AlNi4Si3 (Pm, no. 6)
functional: DFT (r2SCAN)
shear modulus: 68 GPa
Young's modulus: 179 GPa

BaGe3Zn (Pnma, no. 62)
functional: DFT (r2SCAN)
volume: 23.6 Å³ per atom

In2SrTe6W (P-3m1, no. 164)
functional: DFT (r2SCAN)
formation energy: -0.42 eV per atom

Al3CrO6 (R3)
functional: r2SCAN+U
calculated least direct gap: 4.08 eV

AsTeF (P21)
functional: r2SCAN+rVV10
formation energy: -0.99 eV per atom

Mo2N6W (R32, no. 155)
functional: hybrid DFT (HSE06)
calculated least direct gap: 1.41 eV

VO (Pmmn), double counting: following, bands: r2scan, kelvin: 600
functional: r2SCAN+DMFT at 600 K, paramagnetic
gap of the paramagnet by DMFT: 2.5 eV
paramagnet's largest lasting local moment along one axis by DMFT: 2.86 μB
largest instantaneous local moment along one axis by DMFT: 2.94 μB

Na2BeO2 (sodium beryllate) (Ibam, no. 72), (121) facet
functional: DFT (r2SCAN)
surface energy: 0.75 J/m²

BiVO4 (bismuth vanadium tetraoxide) (P-43m, no. 215)
functional: DFT (r2SCAN)
density: 5.24 g/cm³
energy above competing phases: 115 meV/atom
cohesive energy: 5.05 eV/atom
experimental value: BiVO4 (pucherite, Pbcn): density = 6.63 g/cm³ (calculated from unit cell, X-ray)

N4P2SSi (Pnma, no. 62)
functional: r2SCAN+rVV10
formation energy: -0.48 eV per atom

CsCl-type HfOs
functional: SCAN
density: 18.38 g/cm³
states at Fermi level: 0.14 per eV per atom

Cu5MgO8 (P-1, no. 2)
functional: DFT (r2SCAN)
largest atomic moment: 0.48 μB
magnetisation: 0.00 T
lead of parallel spins over the best other order: -17 meV per magnetic atom

NiSi2Se5F (P1)
functional: r2SCAN+rVV10
largest atomic moment: 0.63 μB
magnetisation: 0.00 T
size of the spin polarisation at Fermi level: 38 %

BaMn2P2 (I4/mmm, no. 139)
functional: r2SCAN+rVV10
volume: 20.9 Å³ per atom
experimental value: volume = 21.29 Å³/atom (diffraction)

(110)-oriented L12 GeMn3 surface (Pm-3m, no. 221)
functional: DFT (r2SCAN)
surface energy: 1.61 J/m²

Fe2PdAg (P4/mmm)
functional: DFT (r2SCAN)
formation energy: -0.07 eV per atom

FNW (P-3, no. 147)
functional: DFT (r2SCAN)
density: 10.11 g/cm³
energy above competing phases: 39 meV/atom
cohesive energy: 5.95 eV/atom
states at Fermi level: 0.07 per eV per atom

Fe2Ni (I4/mmm), (103) surface
functional: DFT-PBEsol
work function: 5.06 eV

HfS6Se6Th2Zr3 (Pm, no. 6)
functional: r2SCAN+rVV10
magnetic moment: 0.00 μB per atom

Pd4Sb4TiY3 (P-43m, no. 215)
functional: DFT (r2SCAN)
shear modulus: 45 GPa
Young's modulus: 117 GPa

MgHgGe (Pnma)
functional: r2SCAN+rVV10
density: 7.91 g/cm³
energy above competing phases: 218 meV/atom
cohesive energy: 2.16 eV/atom
states at Fermi level: 0.23 per eV per atom

Al13Mn2 (P-1, no. 2)
functional: DFT (r2SCAN)
bulk modulus: 86 GPa

HfZrSnO6 (Pna21)
functional: r2SCAN+rVV10
magnetic moment: 0.00 μB per atom

CoO2 (cobalt(IV) oxide) (Pbcn, no. 60)
functional: r2SCAN+U
magnetic moment: 0.33 μB per atom

CdF4Na4O (I4/mmm, no. 139)
functional: DFT (r2SCAN)
formation energy: -2.58 eV per atom

OSeW (P312, no. 149)
functional: r2SCAN+rVV10
calculated band gap: 0.00 eV

(211)-oriented Co8HfMn3Si4 surface (Pm-3m, no. 221)
functional: DFT (r2SCAN)
surface energy: 2.62 J/m²

BCo6Ir2 (P4_2/m, no. 84), double counting: fixed, bands: pbesol, kelvin: 600
functional: PBEsol+DMFT at 600 K with a fixed double counting, paramagnetic
paramagnet's gap by DMFT: 0.0 eV
mass enhancement by DMFT: 2.97
electronic heat capacity coefficient γ by DMFT, per formula unit: 226.7 mJ/(mol K²)
paramagnet's largest lasting local moment along one axis by DMFT: 1.22 μB
largest instantaneous local moment along one axis by DMFT: 1.75 μB

GaLa2Si (P2_1/m, no. 11)
functional: DFT (r2SCAN)
remark: the magnetic order is undecided
largest atomic moment: 0.07 μB
magnetisation: 0.00 T
size of the spin polarisation at Fermi level: 5 %
lead of parallel spins over the best other order: -1 meV per magnetic atom

Fe3In4MnO12 (Pmma, no. 51)
functional: r2SCAN+U+rVV10
magnetic moment: 0.00 μB per atom

SrMgZr3CN4 (R3m)
functional: DFT (r2SCAN)
shear modulus: 128 GPa
Young's modulus: 313 GPa

Ba2SnGeO6 (P-3m1)
functional: DFT (r2SCAN)
formation energy: -2.32 eV per atom